Simulation summary

Q: What does MACE-MPA-0 (machine-learned potential) give for MoNaCsCl₆ [P312, #149] (+2.4% biaxial strain in the (0001) plane)?
A: The volume is 36.3 Å³/atom.

Q: What does rVV10 give for Hf2SnSe5Te [Cm]?
A: The volume is 27.7 Å³/atom.

Q: What does optB88-vdW give for CuO [P4₂/mmc, #131]?
A: The volume is 11.1 Å³/atom.
In the lab, CuO (C2/c) shows a volume of 9.85 Å³/atom (diffraction).

Task: estimate the r²SCAN-L result for Cu₂NiMo [P4mm, #99].
Answer: volume 12.5 Å³/atom